First-principles data

PBEsol+DMFT run on Y3RuSn3Ge2 (space group P-62m, no. 189), uniaxial strain ∥ [1-100]: +1.5% finished: largest persistent d-electron local moment in the paramagnet = 0.071 Bohr magnetons, maximum instantaneous local moment of a d shell = 1.434 Bohr magnetons, m*/m_band = 1.028
r2SCANh run on CsInCl3 (space group R-3, no. 148) finished: calculated minimum direct band gap = 2.743 eV [expt.: CsInCl3 (charge-ordered distorted double perovskite, I4/m): optical gap 3.0 eV (300 K, optical absorbance)]
r²SCAN run on TiScBr6 (space group R-3, no. 148), using the TiGaBr6 cell parameters (remark: doubtful: the run may have ended in a false, metastable or unconverged electronic or spin state) finished: D(E) averaged from about 0.2 eV below to about 0.2 eV above EF = 0.591 states/eV per atom
SevenNet-l3i5 (machine-learned potential) run on Sr2Pd3ZnGe4 (space group P-4m2) finished: heat of formation = -0.63 eV atom⁻¹
DFT-LDA run on In6GaSb7 (space group R3) finished: heat of formation = -0.10 eV atom⁻¹
r2SCAN+rVV10 run on germyl chloride (space group Cmc21, no. 36), (001) in-plane biaxial strain of -2% finished: calculated VBM–CBM gap = 5.23 eV
HSE run on Y5NiSe4 (space group I4/m), +2.4% biaxial strain in the (001) plane finished: D(E) averaged from about 0.2 eV below to about 0.2 eV above EF = 0.610 states/eV per atom, strain-induced change in total energy = 12.91 meV atom⁻¹, ⟨σ∥⟩ (tension positive) = 3.308 GPa
r²SCAN run on V5CuC2 (space group Immm, no. 71) finished: heat of formation = -0.36 eV atom⁻¹
SevenNet-l3i5 (machine-learned potential) run on Fe7Ru (space group Fm-3m, no. 225) finished: heat of formation = 0.05 eV atom⁻¹
BEEF-vdW run on Y4Si5Ge (space group C2/m), -1% uniaxial strain along [001] finished: D(E) averaged from about 0.2 eV below to about 0.2 eV above EF = 0.275 states/eV per atom
r²SCAN run on ordered In0.5Ga0.5Sb (space group P4/mmm, no. 123), uniaxial strain ∥ [110]: +2% finished: V/N = 26.4 Å^3/atom
PET-MAD-S 1.6+D3(BJ) (machine-learned potential) run on SnC (space group P3m1) finished: V/N = 15.9 Å^3/atom
BLYP run on delta-Pd2Al3 finished: D(E) averaged from about 0.2 eV below to about 0.2 eV above EF = 0.231 states/eV per atom
PBEsol+D3 run on carbon dioxide (space group P42/mnm, no. 136), at 2 GPa finished: frequency of the lowest Γ-point optical mode (negative values denote imaginary frequencies) = 139.0 cm⁻¹
r2SCAN+SOC run on Sr2CaRuO6 (space group I4/m), -2.4% biaxial strain in the (001) plane finished: magnetic moment = 0.20 μB per atom
N12 run on V4Mo3 (space group I4/mmm, no. 139) finished: D(E) averaged from about 0.2 eV below to about 0.2 eV above EF = 0.959 states/eV per atom
HISS run on C6H8O4 (space group P1, no. 1), at 4 GPa finished: calculated VBM–CBM gap = 5.18 eV
GGA-PBEsol run on BaLaCuS2Se (space group Cmcm, no. 63) finished: V/N = 25.6 Å^3/atom
GGA-PBEsol run on GdCo2Ge2 (space group I4/mmm, no. 139) finished: unit cell dimension a = 3.909 Å, c-axis length = 10.08 Å, crystallographic density Dx = 9.060 g/cm^3, average nearest-neighbor distance = 2.457 Å, distance from gadolinium to the closest atom in its first coordination shell = 3.052 Å, maximum distance from Gd to its first-shell neighbors = 3.190 Å [expt.: a = 3.99, c = 10.1 Å (ThCr2Si2-type tetragonal, 300 K, powder x-ray diffraction)]
r2SCAN+SOC run on SrPdZnAsSb (space group P4/nmm, no. 129) finished: D(E) averaged from about 0.2 eV below to about 0.2 eV above EF = 0.489 states/eV per atom
HSE run on SnIn2Se2Te2 (space group Imm2, no. 44) finished: calculated VBM–CBM gap = 0.00 eV
AM05 run on Hf3Zr3CoBi2 (space group P-62m) finished: heat of formation = -0.41 eV atom⁻¹
BLYP run on Mn2B2Ga (space group Cmmm) finished: calculated VBM–CBM gap = 0.00 eV
r2SCAN+SOC run on TaNbB4 (space group Pmmm) (remark: doubtful) finished: D(E) averaged from about 0.4 eV below to about 0.4 eV above EF = 0.305 states/eV per atom